Calculated properties

At the EAM (force field) level, PtAgPb (Imma) (remark: doubtful: it relaxed to a cell whose proportions differ from the given one's by over 8%; without LO-TO splitting) shows a top zone-centre optical mode of 178 cm⁻¹.

At the DFT (PBE) level, Co₂PdNiGe₄ (Pm) (-0.75% biaxial strain in the (001) plane) shows an average volume per atom of 14.1 A^3/atom.

At the AM05 level, VNbC₂ (P-6m2) (-3% biaxial strain in the (0001) plane) shows a near-Fermi-level density of states (DOS, window half-width ≈ 0.2 eV) of 0.928 states/eV per atom, an average Fermi velocity of 2.759 10⁵ m/s and a maximum site-projected spin moment of 0.001 Bohr magnetons.

According to PBE+D3(BJ), HfF₂I₂ (Cmmm) (at 0.5 GPa) (remark: doubtful) has an effective mass of electrons of 1.14 m_e.

According to DFT (PBE), double perovskite Cs2AgInBr6 (Fm-3m) has a stiffness matrix element C44 of 8.42 GPa and a ν_VRH of 0.415.

At the DFT (PBE) level, Ru2FeNi (C2/m) shows a near-Fermi-level density of states (DOS, window half-width ≈ 0.2 eV) of 1.159 states/eV per atom, an average Fermi velocity of 3.500 10⁵ m/s, a DOS spin polarization near EF of -3.69 % and a maximum site-projected spin moment of 2.047 Bohr magnetons.

According to rigid-ion Morse (force field), orthorhombic BaTiO₃ (+3% uniaxial strain along [100]) (remark: doubtful) has an average volume per atom of 12.9 A^3/atom. In experiments on unstrained BaTiO3 (Amm2), the volume is 12.87 Å³/atom (diffraction).

At the DFT (PBEsol) level, Co4GeSi3 (R3) (-0.75% biaxial strain in the (0001) plane) shows an average volume per atom of 10.8 A^3/atom.

According to hybrid DFT (HSE06), SnWO5 (Pm) has a theoretical smallest direct gap of 2.368 eV.

According to DFT (PBEsol), γ′-Ni₃Al (Pm-3m) has a near-Fermi-level density of states (DOS, window half-width ≈ 0.2 eV) of 0.904 states/eV per atom, an average Fermi velocity of 2.379 10⁵ m/s, a DOS spin polarization near EF of -39.00 % and a maximum site-projected spin moment of 0.239 Bohr magnetons. As measured, Ni3Al (Pm-3m) has an ordered moment of 0.075 μB (cubic Cu3Au type (L1_2), for Ni, magnetisation).

At the DFT (PBE) level, YSc₂In₂N₅ (R-3m) (+0.5% biaxial strain in the (11-20) plane) shows a theoretical VBM–CBM gap of 1.29 eV.

At the DFT (PBEsol) level, Sr₃Zr₂TiO₉ (Cmmm) shows a direction-averaged hole mass mh (harmonic mean) of 1.396 m_e.